First-principles data

With PBEsol+SOC, we obtain for SbRh3 [Pm-3m] (-2.4% biaxial strain in the (001) plane) a mean atomic volume of 14.6 Å^3/atom.
Calculations on MoP [P-6m2] with PET-OMAD-S (machine-learned potential) yield a mean atomic volume of 14.1 Å^3/atom. In experiments on it, the volume is 14.35 Å³/atom (diffraction).
With PBEsol, we obtain for Pb3Sn2SeTe4 [R-3m, rhombohedral] (biaxially strained by -0.8% in the (11-20) plane) a mean atomic volume of 31.1 Å^3/atom.
Calculations on Hg2PdCu3 [P-3m1] with HSE06 yield a mean atomic volume of 15.3 Å^3/atom.